## CuFeSe2 [P-42m]
MS2 results
atomic volume: 21 Å3/atom
experiment: CuFeSe2 (P-42c): volume 21.12 Å³/atom (diffraction)

## lacunar spinel V4AlS8 [F-43m]
B3LYP results
a: 10.032 Å
experiment: a = 9.656 Å (X-ray powder diffraction)